With r²SCAN+rVV10, we obtain for Mo3S4 [R-3] a cell volume per atom of 19.0 Å³ per atom. When Mo3S4 (R-3) is measured, the volume is 18.99 Å³/atom (diffraction).

With r²SCAN+rVV10, we obtain for Bi7RhSb24S48 [Cm] (remark: with spin-orbit coupling) a ΔE vs. competing phases of 41 meV/atom.

Calculations on CdZn3S4 [P-43m] with DFT-r2SCAN yield a shallow-donor binding energy in the hydrogenic effective-mass approximation of 36.0 meV, a hydrogenic donor radius of 22.7 Å and an effective static dielectric constant seen by a point charge of 8.8.

Calculations on GaCl2 [Pnna] (spin polarization neglected) with r²SCAN+rVV10 yield a formation energy per atom of -1.23 eV per atom. Experiment gives Ga2Cl4 (Pnna) a formation enthalpy of -168.2 kcal/mol.